the Tm2Ni2Al (100) surface (Immm) (film thickness 4.1 Å) was studied in DFT-PBEsol, where its work function equals 3.19 eV.

The point defect H(O) (next to 2 Cu) in Sr2CuO3 (Immm) (x_H = 16.7%) was studied in PBEsol+DMFT, where its largest lasting moment of a d shell in the paramagnet equals 0.064 μB and its largest instantaneous moment of a d shell equals 0.464 μB.

Within PBEsol+DMFT, the Ni2Cu (001) surface (I4_1/amd) (film thickness 5.2 Å) is found to have a largest lasting moment of a d shell in the paramagnet of 0.707 μB, a largest instantaneous moment of a d shell of 1.028 μB and a mass enhancement of the quasiparticles of 4.848.

Within hybrid DFT (HSE06), the point defect Mn(Nb) in bcc Nb (1 out of 54) (remark: doubtful) is found to have a substitution energy of 1.60 eV.

Within hybrid DFT (HSE06), the point defect Sb(Ir) in IrGe4 (P3_121) (1 out of 6) is found to have a density of states within about 0.4 eV of the Fermi level of 0.242 states/eV per atom.

Within DFT (r2SCAN), the point defect Sc(Cd) in chalcopyrite CdSiAs2 (1 out of 8) is found to have a substitution energy of -0.56 eV.

Ag3Au3O4 (R-3m) was studied in MACE-MPA-0 (machine-learned potential), where its elastic Debye temperature equals 145.9 K.

Within hybrid DFT (HSE06), Sr2AgBi (Fm-3m) (remark: doubtful) is found to have a calculated widest gap near the Fermi level of 0.295 eV and a calculated gap between filled and empty levels of 0.295 eV.

The point defect As(S) in RbAuZnS2 (C2/m) (1 out of 12) was studied in DFT-PBEsol, where its substitution energy equals 2.05 eV.

C substituting for N (next to 4 In) in InGaN2 (P-4m2) (1 in 16) was studied in DFT (r2SCAN), where its calculated widest gap near the Fermi level equals 0.455 eV and its calculated gap between filled and empty levels equals 0.000 eV. In experiments on In0.5Ga0.5N (alloy, wurtzite, P63mc), the band gap is 1.75 eV (film, 295 K, optical absorption).

KCN (Pmmn) was studied in DFT (LDA), where its volume equals 20.1 Å³/atom.

Within HSEsol, the CaSn2S3 (110) surface (I4/mmm) (film thickness 8.6 Å) is found to have an ionization energy of 4.17 eV.

ordered Ba0.5Ca0.5Au (P4/mmm) was studied in DFT-PBEsol, where its elastic Debye temperature equals 166.4 K.

the Cs2Ni3Te4 (110) surface (Fmmm) (film thickness 5.7 Å) was studied in WC (remark: doubtful: it includes the strain energy of another functional's geometry), where its surface energy equals 0.60 J/m2.

Ba2Ca2P2O (I4/mmm) was studied in hybrid DFT (HSE06), where its bulk modulus equals 54 GPa.

Hf3Zr3GaBi2 (P-62m) was studied in DFT-PBEsol, where its formation energy equals -0.45 eV/atom.

Within DFT-PBEsol, the neutral point defect v(Ga) (site 2 of 2) in Ga6AlAs7 (R3) (42-atom supercell) (remark: doubtful) is found to have a net spin moment of the cell of 0.342 μB and a largest spin moment on one atom of 0.035 μB.

A two-dimensional crystal of Zr3VTe8 (R-3m) (1-layer slab) was studied in HISS (remark: doubtful), where its work function equals 5.73 eV.

A thin film exposing the (10-10) face of HfRhAs (thickness ≈ 11 Å, indices referred to the ordered cell, Ti substituted for the outermost Hf) was studied in DFT-PBEsol, where its work function equals 3.79 eV.

CrFePd3Pt3 (Amm2) was studied in MS-PBEl, where its net magnetic moment equals 0.96 μB/atom.

Within DFT (r2SCAN), the V6Au (10-10) surface (R-3) (film thickness 6.4 Å) is found to have a surface energy of 2.49 J/m2.

SrMg4Zn (Pmma) was studied in DFT (r2SCAN), where its lattice constant a equals 8.613 Å, its lattice constant b equals 4.462 Å and its lattice constant c equals 7.966 Å.

The (110) surface of AgAuSn (F-43m) (9.0 Å film) was studied in r²SCAN+SOC (remark: doubtful: it includes the strain energy of another functional's geometry), where its surface energy equals 0.71 J/m2.

rhombohedral KO3I (R3m) was studied in SevenNet-0 (machine-learned potential), where its highest zone-centre vibration of the computed cell equals 781.0 cm⁻¹.